Calculated properties

crystal & space group & case & functional & remark & result & observed \\
\hline
elpasolite (K$_2$NaAlF$_6$) & - & - & HSE06@PBE & - & computed widest DOS gap near the Fermi level E$_F$ 9.522 eV; computed energy separation between the highest filled and lowest empty states 9.522 eV & - \\
Mg$_2$MnB$_6$ & C2/m & neutral Mg-site vacancy, 27-atom cell, from the pure elements & MACE-MPA-0 (machine-learned potential) & - & formation energy 1.86 eV & - \\
HfGe & P$\bar{3}$m1 & - & PBE & - & DOS near E$_F$ (about ±0.4 eV) 0.646 states/eV per atom & - \\
Al$_5$GaP$_3$As$_3$ & Cm & - & PBEsol & - & Vickers hardness (empirical model) 6.538 GPa; longitudinal sound speed in the polycrystalline material 6.380 km s⁻¹; isotropic aggregate V$_S$ 3.595 km s⁻¹; Debye temperature (elastic) 427.7 K & - \\
Ni$_2$PAsS$_2$ & P2$_1$ & - & PBE & - & computed band gap 0.00 eV & - \\
Pt$_3$Se$_4$Te$_2$ & C2/m & (010) surface, 5.8 Å film & PBE & - & nearest-neighbor distance averaged over all atoms 2.508 Å; film thickness (nucleus to nucleus) 3.668 Å; separation of the closest pair of atoms 2.426 Å & - \\
TiSn$_2$S$_2$Se$_4$ & P3m1 & - & HSE06 & - & computed widest DOS gap near the Fermi level E$_F$ 0.501 eV; computed energy separation between the highest filled and lowest empty states 0.501 eV & - \\
NbSiC$_2$ & P6$_3$mc & neutral C-site vacancy (next to 3 Nb and 1 Si), 32-atom cell, from the pure elements & PET-OMAD-S (machine-learned potential) & - & formation energy 0.82 eV & - \\
ordered Ga$_{0.5}$Al$_{0.5}$N & Pmn2$_1$ & (100) surface, 4.8 Å film & LDA & - & IP 5.74 eV & - \\
CoPdSi$_2$ & P2$_1$ & (100) surface, 13.8 Å film & PBEsol & - & computed band gap 0.00 eV & - \\
ordered Ga$_{0.5}$Al$_{0.5}$As$_{0.5}$Sb$_{0.5}$ & Pm & - & PBE & - & G$_H$ 32.37 GPa; modulus of elasticity (Hill average) 81.14 GPa; Poisson's ratio (Hill) 0.253; Vickers hardness (empirical model) 4.887 GPa & - \\
In$_3$GaN$_3$As & P3m1 & (11$\bar{2}$0) surface, 5.4 Å film & revPBE+D3(BJ) & - & E$_{vac}$ − E$_{CBM}$ 4.51 eV & - \\
Ni$_2$MnGa & I4/mmm & (100) surface, 7.5 Å film & PBEsol & - & electron work function 4.57 eV & - \\
SiWO$_4$ & Cmmm & (100) surface, 12.7 Å film & r2SCAN & - & E$_{surf}$ 1.42 J/m^2 & - \\
ordered ZnS$_{0.8}$Se$_{0.2}$ & Imm2 & (100) surface, 3.8 Å film & PBEsol & - & E$_{vac}$ − E$_{CBM}$ 3.28 eV & - \\
Ti$_2$InN$_3$ & P$\bar{3}$m1 & (10$\bar{1}$0) surface, 5.3 Å film & PBE & doubtful: it includes the strain energy of another functional's geometry & E$_{surf}$ 1.22 J/m^2 & - \\
TaWMo$_2$S$_8$ & Cm & - & r²SCAN+D3(BJ) & - & mean atomic volume 18.1 Å3/atom & - \\
orthorhombic W$_2$C & - & (010) surface, 9.1 Å film & r2SCAN & - & E$_{surf}$ 3.23 J/m^2 & - \\
InGaO$_3$ & R$\bar{3}$ & - & PBEsol & - & mean atomic volume 11.2 Å3/atom & InGaO3 (P63/mmc): volume = 11.42 Å³/atom (diffraction) \\
GeP & C2/m & 2D sheet, 2 layers & PBE+D3 & - & m$_h$* (harmonic average over directions) 0.381 m₀ & - \\
hexagonal Na$_3$Bi & P6$_3$/mmc & (0001) surface, 4.8 Å film & HSE06 & - & computed E$_g$ (direct) 0.581 eV & Na3Bi (bilayer (two triple layers), (001) oriented, P63/mmc): band gap = 0.41 eV (few layers, film, 2 layers, 5 K, scanning tunnelling spectroscopy) \\
Ga$_2$AlAs$_3$ & Imm2 & (010) surface, 12.2 Å film & PBE & - & IP 5.08 eV & - \\
LaCo$_2$B$_2$ & I4/mmm & (100) surface, 5.3 Å film & PBEsol & - & E$_{surf}$ 2.48 J/m^2 & - \\
alpha-AgGaO2 & R-3m & (11-20) surface, 6.0 Å film & LDA & - & IP 5.81 eV & - \\